When SiSe2 in P-3m1 is calculated with optB88-vdW, the volume is 22.4 Å³ per atom. In experiments on SiSe2 (Ibam), the volume is 28.28 Å³/atom (diffraction).

We ran DFT-HSE06 on AuScSn in Pnma, No. 62 (remark: doubtful: it includes the strain energy of another functional's geometry) and found that its energy relative to the P-62m structure is 15.19 meV/atom.

We ran DFT-HSE06 on Al3As5Ga4P2 in Imm2, No. 44 (at 2 GPa) and found that its calculated band gap is 2.05 eV.

We ran RPA@r2SCAN on AuC2Hf4Zn in P-6m2, No. 187 and found that its formation energy is -0.64 eV per atom.

We ran MACE-MPA-0 (machine-learned potential) on Ge5Se5SnTe in P2/m, No. 10 (at 3 GPa) and found that its volume is 23.1 Å³ per atom.

We ran DFT-PBEsol on Co3Ti5 in P4/mmm, No. 123 and found that its magnetic moment is 0.06 μB per atom.

We ran DFT-r2SCAN on CaIn4La in F-43m, No. 216 and found that its density of states within about 0.2 eV of the Fermi level is 0.647 states/eV per atom.

We ran HSE06+D3(BJ) on C6H14P4O4Te2 in P-1 (+2.4% biaxial strain in the (001) plane) and found that its electron effective mass is 0.86 electron masses.

When InS in Pnnm, No. 58 (sheared by +2.25% between the [010] and [100] axes) is calculated with DFT-HSE06, the calculated band gap is 2.10 eV. In experiments on unstrained InS (orthorhombic, Pnnm), the band gap is 1.9 eV.

We ran DFT-PBEsol on brookite (O2Ti) and found that its volume is 10.7 Å³ per atom. As measured, it has a volume of 10.72 Å³/atom (diffraction).

We ran WC on a sheet of Ge2SeTe (under an in-plane biaxial strain of +0.75%) and found that its calculated band gap is 0.65 eV.

We ran GAM on C8H4N2 in P21/c, No. 14 (remark: doubtful: it includes the strain energy of another functional's geometry) and found that its formation energy is 0.04 eV per atom.

When Cd4Ga6O12S in I-43m, No. 217 is calculated with DFT-r2SCAN, the electron effective mass is 0.27 electron masses.

We ran r2SCAN+SOC on LuNb2ScSi2 in Ima2, No. 46 (remark: doubtful: it includes the strain energy of another functional's geometry) and found that its formation energy is -0.69 eV per atom.

We ran GLLB-SC on Na2Ta2Se3S in P3m1 (+1% biaxial strain in the (0001) plane) and found that its hole mass (harmonic mean over directions) is 0.771 m_e.

When BIn4P5 in R3m, No. 160 (in the Ga4BP5 lattice) is calculated with HSE12 (remark: doubtful), the calculated smallest direct gap is 0.770 eV.